Simulation summary

- ilmenite-type NbLiO₃: PBE atomic volume 12 Å³/atom [lab value: volume 11.26 Å³/atom (diffraction)]
- WTiO₅ (Amm2, orthorhombic), (001) plane strained biaxially by +2.4%: PET-OMat-S (machine-learned potential) atomic volume 14 Å³/atom
- Mo₃ZrN₄ (Cmmm, orthorhombic): PBE atomic volume 11 Å³/atom
- Ga6P2NAs3 (P31m): MACE-MPA-0 (machine-learned potential) atomic volume 20 Å³/atom
- MgSnO₂ (P4mm, tetragonal), under 8 GPa pressure: LDA atomic volume 14 Å³/atom
- ordered GaSe₀.₇₅S₀.₂₅ (P3m1, trigonal): LDA atomic volume 23 Å³/atom
- cubic TiPbO₃, under 2.5 GPa pressure: CHGNet 0.3.0 (machine-learned potential) atomic volume 12 Å³/atom [lab value: TiPbO3 (P4mm) at ambient pressure: volume 12.63 Å³/atom (diffraction)]
- NiCo₃Si₈ (Cmmm, orthorhombic), (001) plane strained biaxially by -1.6%: PBEsol atomic volume 12 Å³/atom
- ZnSiN2 (P-6m2), at 1.5 GPa: LDA atomic volume 11 Å³/atom
- AlB₇N₇P (Imm2, orthorhombic): LDA atomic volume 10 Å³/atom
- Mg6S5Te (P3m1): PBEsol atomic volume 24 Å³/atom
- Pt₃Pd₃CoMn (Pmm2, orthorhombic): PBE atomic volume 15 Å³/atom
- TaAuLiCl₆ (R3, rhombohedral), uniaxially strained by -1% along [11̄00]: rev-vdW-DF2 atomic volume 23 Å³/atom
- Al₄N₃F₃ (C2, monoclinic), (001) plane strained biaxially by +2%: PET-OMAD-S+D3(BJ) (machine-learned potential) atomic volume 10 Å³/atom
- ordered Hf₀.₅Zr₀.₅ (P6̄m2, hexagonal): PBEsol atomic volume 22 Å³/atom
- ordered W₀.₅Mo₀.₅N (Pmm2, orthorhombic): PET-OMat-S (machine-learned potential) atomic volume 10 Å³/atom
- MoTi₃S₈ (P6̄m2, hexagonal): GFN1-xTB (tight binding) (remark: doubtful: it relaxed to a cell whose proportions differ from the given one's by over 8%) atomic volume 17 Å³/atom
- VSi (Fm-3m): PET-OMAD-S (machine-learned potential) atomic volume 14 Å³/atom
- omega-Hf: MACE-MPA-0 (machine-learned potential) atomic volume 22 Å³/atom [lab value: Hf (P63/mmc): volume 22.35 Å³/atom (diffraction)]
- GaV₃Ta₃Ge (R3, rhombohedral), under 5 GPa pressure: PBEsol atomic volume 15 Å³/atom
- Hf2ZrTi2N5 (Imm2), -0.8% biaxial strain in the (100) plane: LDA atomic volume 10 Å³/atom
- CsCl-type RuTi: PBEsol atomic volume 14 Å³/atom [lab value: volume 14.42 Å³/atom (diffraction)]
- Gd2W3Si4 (P21/c): PBE+U atomic volume 17 Å³/atom
- MgGe2HfO5 (P3m1): rVV10 atomic volume 15 Å³/atom